Simulation summary

AgMgO2 in Cmmm, No. 65 | WC | mean density of states in a window of roughly ±0.4 eV centred on EF: 0.266 states/eV per atom
Ti4CoCu3 in I4mm, (100) surface, 10.7 Å film | optPBE-vdW (remark: doubtful: it includes the strain energy of another functional's geometry) | specific surface energy: 1.82 J/m^2
FeCoPtNi in I-4m2, (100) surface, 5.5 Å film | HISS (remark: doubtful: it includes the strain energy of another functional's geometry) | specific surface energy: 1.39 J/m^2
Ir4TiSc3 in P4/mmm, No. 123, point defect v(Ir)^{0} (next to 6 Ir, 4 Sc and 4 Ti), 32-atom host supercell, chemical potentials taken from the elemental phases | DFT (PBEsol) | formation enthalpy: 2.04 eV
RuCoP2 in P2_1/m, No. 11, (001) slab, d_slab = 11.5 Å | r2SCAN+rVV10 | E_vac − EF: 5.32 eV
NiIrScY in F-43m, No. 216, (110) slab, d_slab = 6.9 Å | r2SCAN meta-GGA | mean nearest-neighbor separation: 2.752 angstrom | distance between the top and bottom atomic planes of the slab: 4.994 angstrom | shortest interatomic distance: 2.637 angstrom
magnesium metasilicate post-perovskite in Cmcm, No. 63, point defect Hf(Mg), sublattice concentration 1/12 | AM05 (remark: doubtful: it includes the strain energy of another functional's geometry) | substitution energy: 3.60 eV
Zn6Zr5Y in Immm, No. 71, point defect Zn(Zr)^{0} (site 2 of 3), 24-atom host supercell, chemical potentials taken from the elemental phases | r2SCAN+SOC (remark: doubtful: it includes the strain energy of another functional's geometry) | formation enthalpy: 0.96 eV
hafnium mononitride in P6_3/mmc, No. 194 | r2SCAN meta-GGA | V/N: 11.6 Å^3/atom [experimental value: HfN (Fm-3m): volume = 11.53 Å³/atom (diffraction)]
Bi2S3 in P-1 | r2SCAN meta-GGA | theoretical largest Eg near the Fermi energy: 0.950 eV | theoretical electronic gap between occupied and empty levels: 0.950 eV [experimental value: Bi2S3 (Pnma): band gap = 1.3 eV (direct)]
ordered Ta0.25Nb0.75Al3 in P2/m, No. 10, point defect Ga(Al) (site 1 of 6), sublattice concentration 1/24 | DFT (PBEsol) | substitution energy: 0.00 eV
Ca4Y3ScTe8 in R-3m | DFT (PBEsol) | mean density of states in a window of roughly ±0.4 eV centred on EF: 0.462 states/eV per atom
SnPd8 in I4/mmm, No. 139, (110) slab, d_slab = 5.9 Å | r2SCAN meta-GGA | theoretical band-gap energy: 0.00 eV
AgV4S8 in I-4m2, No. 119, (001) slab, d_slab = 9.6 Å | r2SCAN+D3(BJ) (remark: doubtful: the reference from which the result counts may be unsound) | specific surface energy: 0.13 J/m^2
tantalum ditelluride in P-6m2, No. 187, two-dimensional structure, 2-layer-thick film | DFT-LDA | cleaving energy: 0.47 J/m^2
La4Ge2As in I-42d, No. 122, point defect Si(Ge), sublattice concentration 1/8 | DFT-LDA (remark: doubtful: it includes the strain energy of another functional's geometry) | substitution energy: 0.40 eV
SnCdSb2, film with its surfaces parallel to the (110) planes, approximately 14 Å thick, with As on the outermost Sb sites | r2SCAN meta-GGA | theoretical band-gap energy: 0.40 eV
omega-phase titanium | DFT (PBEsol) | V/N: 16.5 Å^3/atom [experimental value: Ti (P63/mmc): volume = 17.64 Å³/atom (diffraction)]
Sn2Ag8Mg in C2/m, No. 12 | DFT (PBEsol) | E_form: -0.07 eV per atom
CsCl-type thorium monoselenide, (110) slab, d_slab = 15.3 Å | PET-MAD-S 1.6 (machine-learned potential) | specific surface energy: 0.79 J/m^2
trilayer nickelate La438 | DFT (PBEsol) | mean density of states in a window of roughly ±0.4 eV centred on EF: 0.305 states/eV per atom | spin polarization around the Fermi energy: -15.16 % | max. atomic spin moment ms: 0.286 Bohr magnetons
AgY2Mg, film with its surfaces parallel to the (110) planes, approximately 10 Å thick, with Au on the outermost Ag sites | MS-B86bl | theoretical band-gap energy: 0.00 eV
pyrite-type GeN2 | MS-B86bl | theoretical band-gap energy: 2.70 eV
AlTaTi in P6_3/mmc, No. 194, (10-10) slab, d_slab = 11.8 Å | r2SCAN meta-GGA | mean density of states in a window of roughly ±0.2 eV centred on EF: 0.690 states/eV per atom